Calculated properties

## akimotoite (MgSiO3) (R-3, No. 148), uniaxial [1-100] strain of -1.5%
DFT-PBEsol results
mean atomic volume: 8.8 Å³ per atom
experiment: unstrained MgSiO3 (R-3): volume = 8.75 Å³/atom (diffraction)

## Cd2Sb2O7 (C2/m, No. 12)
Hartree-Fock results
mean atomic volume: 15.8 Å³ per atom